Calculated properties

According to HSE06+D3, fluorite CeO<sub>2</sub> (nonmagnetic calculation) has an enthalpy of formation of -3.59 eV per atom. When CeO2 (Fm-3m) is measured, the formation enthalpy is -1083 kJ/mol (298.15 K).

According to perturbation theory (r2SCAN), BiGeTe3 (R-3) (temperature: 600, bands: hse06, carriers: holes, doping: 19) has a high-frequency dielectric constant used as input to AMSET of 14.9.

According to r2SCAN+rVV10, ordered Cd<sub>0.25</sub>Zn<sub>0.75</sub>Se (Pmn2<sub>1</sub>, no. 31) has a bulk elastic modulus of 64 GPa.

At the G0W0@r2SCAN, with spin-orbit coupling where it matters, averaged at 300 K, over all directions level, CdP<sub>2</sub> (I4<sub>1</sub>22, no. 98) shows an avg. m<sub>h</sub>* at the G0W0 level of 0.57 m_e.

According to time-dependent r2SCAN, IrBe<sub>5</sub> (F-43m, no. 216) has a main peak position of the TDDFT energy-loss function of 22.4 eV.

According to Boltzmann equation in r2SCAN, ordered Cd<sub>0.5</sub>Zn<sub>0.5</sub>O (Pmc2<sub>1</sub>, no. 26) (temperature: 300) has an average lattice thermal conductivity at room temperature (r2SCAN) of 11.1 W m-1 K-1, a lattice thermal conductivity along the least conductive direction at room temperature (BTE, r2SCAN) of 8.50 W m-1 K-1, a max-to-min anisotropy ratio of the phonon thermal conductivity at room temperature from r²SCAN BTE calculations of 1.56, a mean relative phonon linewidth at room temperature (BTE, r2SCAN) of 1.14 % and a coherence fraction κ<sub>C</sub>/(κ<sub>P</sub> + κ<sub>C</sub>) at room temperature from r2SCAN BTE calculations of 1.10 %.

According to r2SCAN+rVV10, K23Bi9O24 (Cm) has a max ν<sub>NQR</sub>(²⁰⁹Bi) of 427.4 MHz.

At the r2SCAN+rVV10 level, InGeSe<sub>3</sub> (P-31m, no. 162) shows a G of 18 GPa and an elastic modulus of 45 GPa.

According to r2SCAN+rVV10, Au<sub>3</sub>Sn<sub>2</sub>Sb (P6<sub>3</sub>/mmc, no. 194) has a G of 21 GPa and an elastic modulus of 58 GPa.

At the r2SCAN+U level, GdNiO3 (Pnma) (remark: the magnetic order is undecided) shows a net magnetic moment μ of 1.60 μB/atom. Experiment gives it a saturation moment per atom of 1.5 μB (powder, in a saturating field, 2 K, magnetization to 14 T).

At the r²SCAN level, GeS<sub>2</sub> (P-4m2, no. 115) shows a density of 3.17 g cm⁻³, an energy relative to the most stable decomposition products of 46 meV per atom and an E<sub>coh</sub> per atom of 3.62 eV per atom. Experiment gives GeS2 (orthorhombic, Fdd2) a density of 3.01 g/cm³. Experiment gives GeS2 (phase not stated) a cohesive energy of 3.63 eV per atom (heats of formation).

According to r²SCAN, the (110) surface of Ba2BiCdO6 (I4/m) has a surface energy σ of 0.65 J/m^2.

At the r2SCAN+rVV10 level, PtGeS (Pca2<sub>1</sub>, no. 29) (temperature: 300) shows a c-axis phonon thermal conductivity κ<sub>ph</sub> at room temperature (Boltzmann transport equation, r²SCAN meta-GGA) of 29.06 W m-1 K-1.

According to HSE06, InSnAsSe (P3m1) has a computed smallest direct band-gap energy E<sub>g</sub>,dir of 0.63 eV and a bandgap calculated with spin–orbit coupling (SOC) of 0.42 eV.

According to r2SCAN+rVV10, a (111)-oriented surface of Cs<sub>2</sub>OTe<sub>2</sub> (Cc, no. 9) (remark: perhaps lowered by a distortion) has a surface energy σ of 0.21 J/m^2.

According to r2SCAN, Reuss's bound at 300 K, MnGeO<sub>4</sub> (Cmmm, no. 65) has a B<sub>R</sub> (300 K, r2SCAN) of 239.4 GPa.

According to r2SCAN+rVV10, InPF<sub>6</sub> (Pa-3, no. 205) has an enthalpy of formation of -2.66 eV per atom.

At the r2SCAN+rVV10 level, In5As3P2 (C2) shows a G of 31 GPa and an elastic modulus of 79 GPa.

According to r²SCAN, Th<sub>4</sub>C<sub>3</sub>N (R-3m, no. 166) has a mean atomic volume of 19.0 Å³/atom.

At the Boltzmann equation in the hybrid HSE06, with Ge's mass set to 28.1 level, GeSi2N4 (P21/m) (temperature: 300, mass of: Ge, mass: 28.1) shows an average lattice thermal conductivity at room temperature from the Boltzmann transport equation (HSE06, mass of one element changed) of 135.88 W m-1 K-1, a κ<sub>L</sub> along the highest-κ<sub>L</sub> direction with one element's mass modified (BTE, HSE06, 300 K) of 219.91 W m-1 K-1, a phonon thermal conductivity κ<sub>ph</sub> in the lowest-κ direction at room temperature, from the Boltzmann equation with the HSE06 hybrid functional and a modified mass for one element of 85.15 W m-1 K-1, a κ<sub>ph</sub> along the most conductive direction divided by κ<sub>ph</sub> along the least conductive at room temperature (Peierls–Boltzmann equation, HSE06, one element's mass artificially changed) of 2.58, an average κ<sub>L</sub> without isotope scattering at room temperature (HSE06 BTE, one element's mass modified) of 143.94 W m-1 K-1 and an average phonon linewidth-to-frequency ratio at room temperature from the HSE06 Boltzmann transport equation with the mass of one element altered of 0.20 %.

At the r²SCAN level, Lu<sub>2</sub>MgTiO<sub>6</sub> (P2<sub>1</sub>/c, no. 14) shows a net magnetic moment μ of 0.00 μB/atom.

At the r2SCAN+U+rVV10 level, MgNiO3 (R-3) shows a lowest hole effective mass in any crystal direction of 4.52 m_e, a largest principal effective mass of holes of 5.56 m_e, an energy separation between the VBM and the opposite-spin valence band edge of 0.00 eV and a splitting between the top two valence bands at the VBM of 0.22 eV.

According to Boltzmann equation in PET-MAD, on a structure that the potential relaxed and DFT didn't, ZrO<sub>2</sub> (I4<sub>1</sub>/amd, no. 141) (temperature: 300) has an isotropic average of the lattice thermal conductivity κ<sub>l</sub> at room temperature from MLP-based BTE calculations of 9.38 W m-1 K-1, a largest principal value of the lattice thermal conductivity tensor at room temperature (machine learning interatomic potential, phonon BTE) of 11.08 W m-1 K-1, a MLIP-BTE phonon thermal conductivity at room temperature, minimised over all directions of 5.97 W m-1 K-1, a highest-to-lowest directional ratio of lattice thermal conductivity κ<sub>l</sub> at room temperature obtained by solving the BTE with a machine learning potential (MLP) of 1.86, a direction-averaged LTC in the isotopically pure limit at room temperature (MLP-based phonon BTE) of 9.44 W m-1 K-1 and a mean ratio of phonon linewidth to phonon frequency at room temperature from the Boltzmann equation with MLIP force constants of 2.62 %. Experimentally, ZrO2 (phase not stated) has a thermal conductivity of 2 W/(m K) (273 to 1473 K).

According to r²SCAN, Hf3Te5S (P3m1) has a mean atomic volume of 30.8 Å³/atom.

At the TASK level, HBO2 (P21) shows a computed difference between the minimum direct gap and the fundamental gap with the TASK functional of 0.02 eV.

According to HSE06, DyAlO<sub>3</sub> (Pnma, no. 62) (remark: 4f levels left out) has a computed band gap of 7.45 eV.

At the HSE06 level, PdGe<sub>2</sub>O<sub>6</sub> (Pnnm, no. 58) shows a computed smallest direct band-gap energy E<sub>g</sub>,dir of 2.54 eV, a bandgap calculated with spin–orbit coupling (SOC) of 2.56 eV, a density of 6.66 g cm⁻³ and an energy relative to the most stable decomposition products of 66 meV per atom.

According to HSE06, BeAl<sub>2</sub>Se<sub>4</sub> (P-42m, no. 111) has a computed smallest direct band-gap energy E<sub>g</sub>,dir of 3.28 eV.

According to r²SCAN, Ti<sub>5</sub>V<sub>2</sub>MnFe<sub>16</sub>Si<sub>8</sub> (I4/mmm, no. 139) has an enthalpy of formation of -0.43 eV per atom.

According to HSE06, Ba<sub>5</sub>SrO<sub>6</sub> (Cmmm, no. 65) has a mean atomic volume of 20.5 Å³/atom.

At the r2SCAN+rVV10 level, Ag3Sn (I4/mmm) shows a bulk elastic modulus of 95 GPa.

At the r²SCAN level, TiGeO4 (I-4m2) shows an average sound velocity v<sub>m</sub> of 4.51 km/s, a max. P-wave velocity V<sub>P</sub> over all directions of 8.88 km/s, a minimum sound velocity over all directions of 3.76 km/s, an acoustic impedance Z (polycrystal) of 37.7 MRayl and an amorphous limit of the lattice thermal conductivity at room temperature from the Cahill model of 1.37 W m-1 K-1.